{"formula": "HfSn2GeO8", "sg": "Cmm2, #35", "xc": "MACE-MPA-0 (machine-learned potential)", "remark": "without LO-TO splitting", "highest-frequency Γ mode without LO–TO splitting [1/cm]": 750}
{"formula": "Al3AsSb2", "sg": "P3m1, #156", "xc": "DFT-PBEsol", "remark": "without LO-TO splitting", "highest-frequency Γ mode without LO–TO splitting [1/cm]": 354}
{"formula": "2H-WS2", "sg": "P63/mmc", "case": "-0.75% uniaxial strain along [11-20]", "xc": "SevenNet-l3i5+D3(BJ) (machine-learned potential)", "remark": "without LO-TO splitting", "highest-frequency Γ mode without LO–TO splitting [1/cm]": 440, "measured": "unstrained WS2 (P63/mmc): highest zone-centre phonon 438.3 cm⁻¹ (powder, 300 K, infrared reflectance)"}
{"formula": "γ-gallium monoselenide", "sg": "R3m, #160", "case": "+1% biaxial strain parallel to (0001)", "xc": "SevenNet-0+D3(BJ) (machine-learned potential)", "remark": "without LO-TO splitting", "highest-frequency Γ mode without LO–TO splitting [1/cm]": 281, "measured": "unstrained GaSe (γ, R3m): highest zone-centre phonon 307.4 cm⁻¹ (single crystal, 298 K, A1 mode, Raman scattering)"}
{"formula": "yttrium scandium aluminum nitride YSc2AlN4", "sg": "P4/mmm, #123", "xc": "DFT-PBE", "remark": "without LO-TO splitting", "highest-frequency Γ mode without LO–TO splitting [1/cm]": 768}
{"formula": "V3P2Se3", "sg": "P-62m, #189", "xc": "SevenNet-0 (machine-learned potential)", "remark": "without LO-TO splitting", "highest-frequency Γ mode without LO–TO splitting [1/cm]": 269}
{"formula": "anti-CdCl2-type Cs2O", "sg": "R-3m", "case": "+1.2% biaxial strain in the (0001) plane", "xc": "DFT (LDA)", "remark": "without LO-TO splitting", "highest-frequency Γ mode without LO–TO splitting [1/cm]": 315}
{"formula": "In2SeS", "sg": "P-6m2", "xc": "r²SCAN+rVV10", "remark": "without LO-TO splitting", "highest-frequency Γ mode without LO–TO splitting [1/cm]": 281}
{"formula": "yttrium scandium nitride YScN2", "sg": "P4/mmm, #123", "case": "+2% axial strain in the [110] direction", "xc": "SevenNet-0 (machine-learned potential)", "remark": "without LO-TO splitting", "highest-frequency Γ mode without LO–TO splitting [1/cm]": 504}
{"formula": "wurtzite GaN", "sg": "P63mc", "case": "at 5 GPa", "xc": "GFN1-xTB (tight binding)", "remark": "without LO-TO splitting", "highest-frequency Γ mode without LO–TO splitting [1/cm]": 494, "measured": "GaN (P63mc) at ambient pressure: highest zone-centre phonon 692 cm⁻¹ (300 K, inelastic x-ray scattering)"}
{"formula": "Li3Ag3Sn2 intermetallic", "sg": "Pmm2, #25", "xc": "PET-OMAD-S (machine-learned potential)", "remark": "without LO-TO splitting", "highest-frequency Γ mode without LO–TO splitting [1/cm]": 397}
{"formula": "rutile GeO2", "sg": "P42/mnm", "case": "-1% uniaxial strain along [001]", "xc": "DFT (LDA)", "remark": "without LO-TO splitting", "highest-frequency Γ mode without LO–TO splitting [1/cm]": 855, "measured": "unstrained GeO2 (rutile-type, P42/mnm): highest zone-centre phonon 873 cm⁻¹ (300 K, micro-Raman spectroscopy)"}
{"formula": "SrHfRu2Si2", "sg": "P4mm", "xc": "MACE-MPA-0 (machine-learned potential)", "remark": "without LO-TO splitting", "highest-frequency Γ mode without LO–TO splitting [1/cm]": 322}
{"formula": "ordered MoSe1.5Te0.5", "sg": "P3m1, #156", "case": "-0.75% biaxial strain parallel to (0001)", "xc": "PBE+D3(BJ)", "remark": "without LO-TO splitting", "highest-frequency Γ mode without LO–TO splitting [1/cm]": 345}
{"formula": "ordered PbHf0.5Ti0.5O3", "sg": "Pmm2, #25", "case": "-1.6% biaxial strain parallel to (001)", "xc": "DFT-PBE", "remark": "without LO-TO splitting", "highest-frequency Γ mode without LO–TO splitting [1/cm]": 726}
{"formula": "germanium(II) selenide", "case": "freestanding sheet, biaxial strain ε∥ = -1.5%", "xc": "DFT-PBEsol", "remark": "without LO-TO splitting", "highest-frequency Γ mode without LO–TO splitting [1/cm]": 234}
{"formula": "B2 AuZn", "sg": "Pm-3m", "case": "-3.6% biaxial strain in the (001) plane", "xc": "DFT-r2SCAN", "remark": "without LO-TO splitting", "highest-frequency Γ mode without LO–TO splitting [1/cm]": 149}
{"formula": "ordered PbS0.25Se0.25Te0.5", "sg": "P2/m, #10", "xc": "MACE-MPA-0 (machine-learned potential)", "remark": "without LO-TO splitting", "highest-frequency Γ mode without LO–TO splitting [1/cm]": 150}
{"formula": "α-lithium metagallate", "xc": "PBE+D3(BJ)", "remark": "without LO-TO splitting", "highest-frequency Γ mode without LO–TO splitting [1/cm]": 563}
{"formula": "elemental silicon", "sg": "Ia-3, #206", "xc": "PET-OMAD-S (machine-learned potential)", "remark": "without LO-TO splitting", "highest-frequency Γ mode without LO–TO splitting [1/cm]": 465, "measured": "Si (Fd-3m): highest zone-centre phonon 520 cm⁻¹ (Raman scattering)"}
{"formula": "PtNi5Al2", "sg": "R-3m", "xc": "PET-OMat-S (machine-learned potential)", "remark": "without LO-TO splitting", "highest-frequency Γ mode without LO–TO splitting [1/cm]": 305}
{"formula": "lead tin titanium oxide Pb2SnTiO6", "sg": "Pmm2, #25", "xc": "SevenNet-l3i5 (machine-learned potential)", "remark": "without LO-TO splitting", "highest-frequency Γ mode without LO–TO splitting [1/cm]": 669}
{"formula": "RhAgCd4 intermetallic", "sg": "I4/mmm, #139", "xc": "DFT-PBE", "remark": "without LO-TO splitting", "highest-frequency Γ mode without LO–TO splitting [1/cm]": 193}
{"formula": "Y2CaSe4", "sg": "Fd-3m", "xc": "DFT-r2SCAN", "remark": "without LO-TO splitting", "highest-frequency Γ mode without LO–TO splitting [1/cm]": 223}
{"formula": "ordered InAs0.5Sb0.5", "sg": "P3m1, #156", "xc": "DFT-PBEsol", "remark": "without LO-TO splitting", "highest-frequency Γ mode without LO–TO splitting [1/cm]": 205}
{"formula": "indium aluminum arsenide InAl2As3", "sg": "I-4m2, #119", "case": "fixed InAl2Sb3 cell", "xc": "PET-MAD-S 1.6+D3(BJ) (machine-learned potential)", "remark": "without LO-TO splitting", "highest-frequency Γ mode without LO–TO splitting [1/cm]": 306}
{"formula": "anti-NiAs-type niobium(III) nitride", "case": "+0.5% biaxial strain parallel to (0001)", "xc": "PET-OMat-S (machine-learned potential)", "remark": "without LO-TO splitting", "highest-frequency Γ mode without LO–TO splitting [1/cm]": 641}
{"formula": "B2NAs", "sg": "P-4m2, #115", "case": "-1% biaxial strain parallel to (110)", "xc": "MACE-MPA-0+D3(BJ) (machine-learned potential)", "remark": "doubtful: it relaxed to a cell whose proportions differ from the given one's by over 8%; without LO-TO splitting", "highest-frequency Γ mode without LO–TO splitting [1/cm]": 792}
{"formula": "B2 MgAg", "xc": "MACE-MPA-0 (machine-learned potential)", "remark": "without LO-TO splitting", "highest-frequency Γ mode without LO–TO splitting [1/cm]": 186}
{"formula": "Ca2H3NO6", "sg": "P-62m", "xc": "MACE-MPA-0 (machine-learned potential)", "remark": "without LO-TO splitting", "highest-frequency Γ mode without LO–TO splitting [1/cm]": 3717}
{"formula": "NaMgF3", "sg": "Pnma", "case": "+0.75% biaxial strain in the (001) plane", "xc": "DFT-PBEsol", "remark": "without LO-TO splitting", "highest-frequency Γ mode without LO–TO splitting [1/cm]": 479}
{"formula": "CuBr", "sg": "Pa-3", "case": "at 2 GPa", "xc": "DFT-PBEsol", "remark": "without LO-TO splitting", "highest-frequency Γ mode without LO–TO splitting [1/cm]": 210, "measured": "CuBr (F-43m) at ambient pressure: highest zone-centre phonon 138 cm⁻¹ (single crystal, 80 K, Raman)"}